Calculated properties

Within r2SCAN+D3(BJ)-ATM, Zn3PdRh2 (P4/mmm) is found to have a cell volume per atom of 13.4 Å³ per atom. Within MACE-MPA-0 (machine-learned potential), SrCO3 (R3m) (uniaxial [1-100] strain of +2%, laterally clamped) (remark: without LO-TO splitting) is found to have a maximum zone-center phonon frequency (no LO-TO splitting) of 1387 cm^-1. In the lab, unstrained SrCO3 (Pnma) shows a highest zone-centre phonon of 1546 cm⁻¹ (298 K, Raman spectroscopy). Within GGA-PBEsol, PdTeSe (P2_1/m) is found to have a bulk resistivity at room temperature of 20.5 μΩ·cm. Within GGA-PBEsol, In3HfN4 (Pm-3m) is found to have a cell volume per atom of 12.6 Å³ per atom. Ir2VTa (I-4m2) was studied in DFT-LDA, where its density of states within about 0.2 eV of the Fermi energy equals 0.893 states/eV per atom and its Fermi velocity averaged over the Fermi surface equals 3.423 10⁵ m/s. Within PET-OMAD-S (machine-learned potential), Rh2NbW5 (P-4m2) (remark: without LO-TO splitting) is found to have a maximum zone-center phonon frequency (no LO-TO splitting) of 288 cm^-1. Ca3MgO4 (Cmmm) (+0.8% uniaxial strain along [001]) was studied in r²SCAN (remark: without LO-TO splitting), where its maximum zone-center phonon frequency (no LO-TO splitting) equals 534 cm^-1. rock salt SrO ((110) biaxial strain, ε_∥ = +2.4%, ε_⊥ = 0) was studied in GGA-PBEsol (remark: without LO-TO splitting), where its maximum zone-center phonon frequency (no LO-TO splitting) equals 186 cm^-1. Experiment gives unstrained SrO (Fm-3m) a highest zone-centre phonon of 224.2 cm⁻¹ (TO mode).